Calculated properties

| Formula | Space group | System | experiment | Theory | Remark | Result |
|---|---|---|---|---|---|---|
| Hf6TaB7 | C2/m | on the lattice of Hf6TaC7 | - | DFT (PBE) | - | calculated band gap 0.0 eV |
| AlCr4CuS8 | No. 216 | - | - | PW91 | doubtful | density of states within about 0.4 eV of the Fermi level 0.103 states/eV per atom; spin polarisation near the Fermi level 26.57 % |
| chalcopyrite BeGeP2 | - | +1.5% [001] uniaxial strain | - | RPBE | - | volume 18 Å³ per atom |
| KLiNbO6Ta | No. 146 | - | - | r2SCAN meta-GGA | doubtful | hole mass (harmonic mean over directions) 1.960 m_e |
| N2TaV | No. 156 | - | - | r2SCAN meta-GGA | - | density of states within about 0.2 eV of the Fermi level 0.350 states/eV per atom; mean Fermi velocity 2.826 10⁵ m/s |
| Ga4SeS3 | P3m1 | +0.5% biaxial strain in the (0001) plane | - | HSE06@PBE | - | calculated band gap 2.1 eV |
| B4CoNi2Ru | No. 6 | - | - | DFT (PBEsol) | - | volume 8 Å³ per atom |
| CoMnNi6 | No. 25 | - | - | revPBE | - | density of states within about 0.2 eV of the Fermi level 1.144 states/eV per atom; spin polarisation near the Fermi level -58.01 %; largest spin moment on one atom 3.050 μB |
| Mg2SSe | No. 156 | - | - | r2SCAN meta-GGA | - | calculated band gap 3.5 eV |
| CoMo2 | No. 225 | - | - | EAM (force field) | doubtful: the cell is unstable against strain in DFT | shear modulus (Hill average) 37.45 GPa; Young's modulus (Hill average) 104.2 GPa; elastic constant C11 218.8 GPa; elastic constant C12 130.6 GPa; elastic constant C44 33.57 GPa; Poisson's ratio (Hill average) 0.392 |
| TiBiFe2O6 | R3 | - | - | MACE-MPA-0 (machine-learned potential) | without LO-TO splitting | highest zone-center phonon frequency 609 cm⁻¹ |
| 4H-Ge | No. 194 | ε_biax = +1.5% in the (10-10) plane | unstrained Ge (Fd-3m): volume 22.63 Å³/atom (diffraction) | PET-MAD-S 1.6 (machine-learned potential) | - | volume 24 Å³ per atom |
| Fe2Pd3Pt3 | No. 99 | ε_biax = +1.6% in the (001) plane | - | DFT (PBEsol) | - | calculated band gap 0.0 eV |
| Ge2Si2TaZr3 | No. 6 | - | - | optB88-vdW | - | formation energy -0.6 eV per atom |
| BrClCs2 | No. 123 | - | - | DFT (PBEsol) | - | lowest optical phonon at the zone centre (negative if imaginary) 38.86 cm⁻¹ |
| InPb | No. 166 | - | - | PET-OMat-S (machine-learned potential) | - | volume 30 Å³ per atom |